Within DFT-LDA, MgO2 (Pa-3) (-2% biaxial strain in the (001) plane) is found to have an atomic volume of 8.9 Å3/atom.

Ba2ScHfO6 (Fm-3m) was studied in DFT-LDA, where its atomic volume equals 13.9 Å3/atom.

Within HSE06 hybrid DFT, Cd$_{7}$Se$_{3}$Te$_{4}$ (R3m, rhombohedral) is found to have an atomic volume of 32.5 Å3/atom.

Al$_{2}$B$_{2}$PAs$_{3}$ (Cm, monoclinic) was studied in HSE06 hybrid DFT, where its atomic volume equals 17.4 Å3/atom.

HfMo$_{3}$ (P4/mmm, tetragonal) was studied in HSE06 hybrid DFT, where its atomic volume equals 16.5 Å3/atom.

NbTi$_{5}$C$_{6}$ (P$\bar{3}$m1, trigonal) was studied in r2SCAN meta-GGA, where its atomic volume equals 10.3 Å3/atom.

Rb2O (P42/mnm) was studied in PET-MAD-S 1.6 (machine-learned potential), where its atomic volume equals 30.0 Å3/atom. As measured, Rb2O (Fm-3m) has a volume of 25.52 Å³/atom (diffraction).

Within r2SCAN meta-GGA, Sr$_{2}$RuAlO$_{6}$ (Fm$\bar{3}$m, cubic) (under biaxial strain of +1.5% in the (001) plane) (remark: not the ground state) is found to have an atomic volume of 11.6 Å3/atom.

Within r2SCAN meta-GGA, PbSnSSe (R3m, rhombohedral) (uniaxial strain ε = +0.8% along [1$\bar{1}$00]) is found to have an atomic volume of 27.2 Å3/atom.

LaYBi$_{2}$ (R$\bar{3}$m, rhombohedral) (under biaxial strain of -0.5% in the (10$\bar{1}$0) plane) was studied in HSE06 hybrid DFT, where its atomic volume equals 33.7 Å3/atom.

Li$_{2}$PbSnS$_{2}$Se$_{2}$ (C2, monoclinic) was studied in r2SCAN meta-GGA, where its atomic volume equals 24.3 Å3/atom.

Within SevenNet-l3i5 (machine-learned potential), Cs$_{2}$SrMgBi$_{2}$ (P$\bar{4}$m2, tetragonal) is found to have an atomic volume of 44.9 Å3/atom.

Cs$_{2}$PbF$_{2}$Cl$_{2}$ (I4/mmm, tetragonal) was studied in GGA-PBEsol, where its atomic volume equals 29.1 Å3/atom.

Within GGA-PBEsol, K$_{2}$SeO$_{4}$ (I4/mmm, tetragonal) is found to have an atomic volume of 13.6 Å3/atom. Experimentally, K2SeO4 (Pnma) has a volume of 17.19 Å³/atom (diffraction).

Within HSE06 hybrid DFT, Sc$_{4}$Au$_{3}$In (R$\bar{3}$m, rhombohedral) (under 1.5 GPa pressure) is found to have an atomic volume of 19.9 Å3/atom.

Within GGA-PBEsol, MgVRh2 (P4/mmm) is found to have an atomic volume of 14.1 Å3/atom.

Within r2SCAN meta-GGA, wurtz-stannite Ag$_{2}$ZnSiS$_{4}$ (under biaxial strain of +1% in the (001) plane) is found to have an atomic volume of 21.0 Å3/atom.

CdHg$_{3}$Se$_{2}$STe (Cm, monoclinic) was studied in r2SCAN meta-GGA, where its atomic volume equals 29.9 Å3/atom.

Within PET-OMat-S+D3(BJ) (machine-learned potential), Na2CdSiSe4 (I-4) (remark: doubtful: it relaxed to a cell whose proportions differ from the given one's by over 8%) is found to have an atomic volume of 26.8 Å3/atom.

BaSrAgBi (F$\bar{4}$3m, cubic) was studied in GGA-PBEsol, where its atomic volume equals 33.2 Å3/atom.

BaSrMg$_{4}$Au$_{2}$Ag$_{2}$ (Amm2, orthorhombic) was studied in rVV10, where its atomic volume equals 25.6 Å3/atom.

Within N12, NaCaIrH$_{6}$ (F$\bar{4}$3m, cubic) is found to have an atomic volume of 10.0 Å3/atom.

Within DFT-LDA, SrZnPt$_{2}$Sn (I$\bar{4}$m2, tetragonal) is found to have an atomic volume of 20.6 Å3/atom.

Within TM, Nb$_{3}$Mo$_{3}$PtAl (Pmm2, orthorhombic) is found to have an atomic volume of 16.1 Å3/atom.